Calculated properties

compound, space group, system, functional, remark, result, observed
zinc blende GaN with Sc on 16.7% of the cation sites, -, "stress-free, one quasi-random Ga40Sc8N48 cell", HSE06 on r2SCAN+rVV10 geometries, not checked against measurements, "valence band top measured from that of the wurtzite phase, using anion alignment -0.08 eV; LUMO level relative to the wurtzite phase's LUMO, aligned at the anions -0.22 eV", -
gaseous Rh(EtCp)(cod), -, "cod: 1,5-cyclooctadiene", PBE0-D3(BJ), -, molecular dipole 0.44 D; HOMO energy level -5.37 eV; calculated H-L gap 5.13 eV; ZPE 850.2 kJ/mol; standard entropy S° at 298 K 506 J/(mol K); calculated harmonic wavenumber of the strongest IR absorption band 3003 1/cm, -
rutile SnO2, P4_2/mnm, Au interstitial defect, G0W0@r2SCAN + r2SCAN relaxation energies, "a lower state may be missing; spin-orbit coupling matters here, and is left out; less sure for a partly filled d or f shell; an unsure finite-size correction; the host's gap may be too narrow; not converged with the cell's size; not checked against measurements", E(+3/+2) - E_VBM 1.28 eV, -
single gas-phase pair of neutral Fe and Au atoms, -, "lowest electronic state found, head-on collision, vs. center-of-mass energy", scalar-relativistic Hartree-Fock, not checked against measurements, r_min at 1 eV 2.027 Å; r_min at 3 eV 1.891 Å; r_min at 10 eV 1.661 Å; r_min at 30 eV 1.413 Å; r_min at 100 eV 1.113 Å; r_min at 300 eV 0.871 Å, -
amorphous Ga-Zn oxide (Ga:Zn = 1:5), -, "O atom (bonded to 1 Ga and 3 Zn; 3.37 Å from the defect) at interstitial H (charge +1; as a hydroxyl; nearest metals Zn at 2.3 Å, Zn at 2.4 Å, Zn at 2.5 Å, Zn at 2.7 Å and Zn at 2.7 Å)", r²SCAN, such values missed their lab check; a learned potential made the glass; includes a lasting rearrangement of the glass, ¹⁷O quadrupolar coupling constant C_Q -3.15 MHz; EFG tensor asymmetry 0.68, -
SiMe3(NEt2) adsorbed on bare Co(0001), -, "intact molecule, surface coverage 0.68 nm^-2", r2SCAN+rVV10, "at best metastable, as a reacted form is lower in r2SCAN+rVV10", "Bader charge on the adsorbate (net, positive for electron loss) -0.01 e; work function shift upon adsorption -1.10 eV; absolute Hirshfeld spin moment of the adsorbate 0.04 μ_B", -
a-InGaZnO4 (cooling rate 270 K/ps), -, "Zn atom (bonded to 4 O at 1.90 to 2.07 Å), quenched structure 1, no defects", HSE06 on r2SCAN geometries, such values missed their lab check; a learned potential made the glass, nuclear quadrupole coupling constant C_Q of ⁶⁷Zn -25.8 MHz, -
GaN, -, "Si replacing N, charge -1, atom: Ga with 3 N at 1.96 Å and 1 Si at 2.19 Å, 2.2 Å from the defect", r²SCAN, -, ground-state partial charge on gallium from Bader analysis 1.08 e; Δq_Bader(Ga) relative to the pristine bulk -0.53 e, -
bare TiN(100) surface, -, "reaction RuO4 → RuO3* + O* at a full inhibitor layer of HCOOH (bound by HCOOH → CHO2* + ½ H2; 5.6 per nm²), less one molecule per cell,, supercell area of 1.78 nm²", rev-vdW-DF2//r2SCAN+rVV10, not checked against measurements, "apparent activation energy relative to the separated reactants -3.24 eV; activation barrier from the adsorbed state 0.54 eV; ETS(inhibited) − ETS(uninhibited), each at its best site 2.38 eV; reaction energy before product desorption, relative to the separated reactants -3.33 eV", -
solid Al2(C7H13N2)2(Me)4 (C7H13N2 has SMILES CC(C)[N-]C1=NCCC1), -, "molecular crystal, space group P21/c, Z = 2 in the primitive cell", rev-vdW-DF2, -, density 1.149 g/cc; unique-axis cell parameter 8.360 Å; lowest Γ-point optical phonon wavenumber 36 1/cm, -
"monoclinic ZrO2(-111), hydroxylated (4.5 bridging OH per nm²)", -, "reaction [C4H9S]* + HfCl4 → Cl* + [C4H9S]HfCl3 at a full inhibitor layer of butanethiol (bound by BuSH + OH* → C4H9S* + H2O; 3.0 per nm²), less one molecule per cell,, supercell area of 1.33 nm²", rev-vdW-DF2//r2SCAN+rVV10, not checked against measurements, reaction energy from the separated reactants to the separated products 0.54 eV, -
wurtzite Al0.75Sc0.25N with La on 8.33% of the cation sites, -, "(0001) film at -1% biaxial strain, one quasi-random Al32Sc12La4N48 cell", LDA, not checked against measurements, "static dielectric constant perpendicular to c at fixed strain 11.25; low-frequency dielectric constant for E ∥ c, clamped cell 15.06", -
Si, -, "Pt substitutional, charge-state-specific ground-state geometry", DD-r2SCAN, the spin is unsure, "Ω_rel at q = 0 -2.0 Å^3; minimum dE_f/dε over defect orientations for biaxial tensile strain in the (001) plane, charge state 0 -65 meV/%; (dE_f/dε_∥)_max over orientations, (001) biaxial strain, tension positive, q = 0 162 meV/%; strain sensitivity of the defect formation energy under [110] uniaxial tensile stress, signed minimum over orientations (q = 0) -72 meV/%; strain derivative of the defect formation energy for uniaxial stress along [110] (tensile strain positive), charge state 0, maximum over defect orientations 76 meV/%", -
Mo(NH3)F3* rearrangement to Mo(NH2)(HF)F2* over Mo/N-terminated β-Mo2N(001), -, -, rev-vdW-DF2, this method puts whole depositions too far uphill, ΔE of reaction with adsorbates at infinite separation 0.92 eV, -
H2O adsorbed on Al-terminated Al3Ta(110), -, -, optB88-vdW//rev-vdW-DF2, the same calculation in rev-vdW-DF2 missed its lab check on binding energies, Gibbs free energy change on adsorption (harmonic) at 200 °C and 10 Pa 0.53 eV; Gibbs free energy change on adsorption (harmonic) at 300 °C and 10 Pa 0.74 eV; Gibbs free energy change on adsorption (harmonic) at 400 °C and 10 Pa 0.95 eV, -
"native oxide of tungsten, modeled as amorphous WO3 with 4.1 OH per nm²", -, "reaction O-H* + HfCl4 → O-HfCl3* + HCl at a full inhibitor layer of (dimethylamino)trimethylsilane (bound by SiMe3(NMe2) + H* → SiC3H9* + C2H7N; 2.7 per nm²), supercell area of 1.46 nm²", optB88-vdW//r2SCAN+rVV10, "not checked against measurements; from a constrained structure, not a true saddle; one patch of a glass that a learned potential made; the true top may be higher", "apparent activation energy relative to the separated reactants 1.32 eV; activation barrier from the adsorbed state 1.86 eV; ETS(inhibited) − ETS(uninhibited), each at its best site 2.10 eV", -
bare C54 TiSi2(001) surface, -, "reaction BuSH → SBu* + H* (by S-H scission; BuSH = butanethiol), supercell area of 1.57 nm²", RPBE//r2SCAN+rVV10, not checked against measurements; the slab has a lower form, "reaction energy before product desorption, relative to the separated reactants -0.88 eV", -
the aqueous cleavage of the Si-N bond of Si(NHSiH3)2F-NHSiH3 (a cluster model of silicon nitride) by two HF, -, "3 further explicit waters, etchant at 1 mol/L, its parts already together, an alternative to the lowest path found, associative path", ωB97M-V/C-PCM//B3LYP-D4, this method missed its lab check; ωB97M-V's Si-N barriers are far below those from measured etch rates, Gibbs free energy barrier at 25 °C (largest rise from the reactants or any preceding minimum) 53.0 kJ/mol, -
Ti-alloyed polar Pca2₁ ZrO2 with Ti on 6.25% of cation sites, -, "(001) film, biaxial strain ε = -2%, one quasi-random cation arrangement in a Zr30Ti2O64 cell", r²SCAN, not checked against measurements, lattice parameter a 5.182 Å; cell length b 4.951 Å; lattice parameter c 5.142 Å, -
amorphous SiO2 with 4.1 OH per nm², -, "reaction O-[C3H9Si]* + MoF6 → O-MoF5* + [C3H9Si]F at a full inhibitor layer of (dimethylamino)trimethylsilane (bound by SiMe3(NMe2) + H* → SiC3H9* + C2H7N; 2.8 per nm²), 1.45 nm² cell, gas at 10 Pa", transition-state theory on optB88-vdW//r2SCAN+rVV10, not checked against measurements; one patch of a glass that a learned potential made; the slab has a lower form; with estimated vibrations, "log10(net TOF / s⁻¹) at 250 °C, without competing reactions -13.7; log10(net TOF / s⁻¹) at 400 °C, without competing reactions -10.4; log10(net TOF / s⁻¹) at 550 °C, without competing reactions -8.3", -
single gas-phase pair of neutral Mg and Ge atoms, -, "lowest electronic state found, relative to the separated-atom limit", scalar-relativistic LDA, not checked against measurements, interaction energy ΔE_int at 0.5 Å 762.2 eV; interaction energy ΔE_int at 0.6 Å 448.6 eV; interaction energy ΔE_int at 0.7 Å 266.1 eV; interaction energy ΔE_int at 0.8 Å 157.8 eV; interaction energy ΔE_int at 0.9 Å 96.44 eV; interaction energy ΔE_int at 1 Å 61.40 eV, -
a-Al2O3 with an OH site density of 7.2 sites/nm², -, "reaction O-H* + Mo(NMe2)4 → O-Mo(NMe2)3* + HNMe2 (Mo(NMe2)4 = tetrakis(dimethylamido)molybdenum) at a full inhibitor layer of aniline (bound by aniline + OH* → C6H6N* + H2O; 4.5 per nm²), less one molecule per cell,, lateral cell area 1.11 nm², under 10 Pa of gas", transition-state theory on HSE06-D3(BJ)//r2SCAN+rVV10, "not checked against measurements; from a constrained structure, not a true saddle; one patch of a glass that a learned potential made; the final products' energy is unknown; the slab has a lower form; with estimated vibrations", "log10(net TOF / s⁻¹) at 150 °C, without competing reactions -57.9; log10(net TOF / s⁻¹) at 250 °C, without competing reactions -47.8; log10(net TOF / s⁻¹) at 350 °C, without competing reactions -41.0", -
Cl substituting for Ru at the Σ5 (310)[001] symmetric tilt grain boundary in RuAl with the CsCl structure, -, one impurity atom per 0.84 nm², r²SCAN, not checked against measurements, "change in ideal work of separation per segregant atom, Rice-Wang thermodynamic model, segregant at its most favourable site on either fracture surface (negative if embrittling) -3.71 eV; ΔW_sep (solute at its lowest-energy fracture-surface site) -0.70 J/m2; surface binding energy of the solute with respect to a substitutional site in bulk RuAl, most stable site on either fracture surface, negative for binding -5.54 eV", -
LuRh2 Laves phase, -, -, r²SCAN, -, lattice parameter a 7.415 Å, a = 7.355 Å (diffraction)